DFT results

formula, space group, functional, remark, ω_max(Γ) [cm-1], observed
sillenite-type Bi12GeO20, -, r²SCAN, without LO-TO splitting, 709, -
ZrSnO3, Pbam, HSE, without LO-TO splitting, 787, -
Zn4Te3Se, P-43m, r²SCAN+rVV10, without LO-TO splitting, 191, -
Mn3WO6, R-3, r²SCAN+U, without LO-TO splitting, 806, -
γ-Ca2SiO4, Pnma, r²SCAN, without LO-TO splitting, 935, -
pyrite-type CdSe2, Pa-3, r²SCAN+rVV10, without LO-TO splitting, 272, -
SmTaO4, C2/c, r²SCAN, without LO-TO splitting, 812, -
Ca3Sn2O7, Cmc2_1, r²SCAN, without LO-TO splitting, 712, -
Cs3Sr2F7, I4/mmm, r²SCAN, without LO-TO splitting, 385, -
Nd6OsO12, R-3, r²SCAN, without LO-TO splitting, 710, -
B6As, R-3m, r²SCAN+rVV10, without LO-TO splitting, 1026, -
zircon-type YCrO4, -, r²SCAN+U, without LO-TO splitting, 895, "highest zone-centre phonon 863.1 cm⁻¹ (powder, Raman)"
CsCuZrSe3, Cmcm, r²SCAN+rVV10, without LO-TO splitting, 232, -
AlVMoO7, Pnma, r²SCAN, without LO-TO splitting, 1083, -
HfW2O8, C2/m, r²SCAN, relaxed again to a c axis 8% longer than its try's; without LO-TO splitting, 1034, -
Sr23BeHf4O32, Cm, r²SCAN0, without LO-TO splitting, 872, -
MnFeSiO4, Pnma, r²SCAN+U, without LO-TO splitting, 940, -
InGa2AlO6, C2/c, r²SCAN, without LO-TO splitting, 759, -
Zr3SnO8, P-43m, r²SCAN, without LO-TO splitting, 726, -
antiferroelectric orthorhombic PbHfO3, -, HSE, without LO-TO splitting, 805, -
double perovskite La2MgGeO6, -, HSE, without LO-TO splitting, 732, -
In6WO12, R-3, HSE, without LO-TO splitting, 839, -
La2O2(O2), C2/m, r²SCAN, without LO-TO splitting, 870, -
La6MoO12, R-3, r²SCAN, without LO-TO splitting, 722, -